{"formula": "hexagonal nickel germanide NiGe", "sg": "#191", "xc": "r2SCAN meta-GGA", "atomic volume [A^3/atom]": 13.9, "measured": "NiGe (Pnma): volume 13.40 Å³/atom (diffraction)"}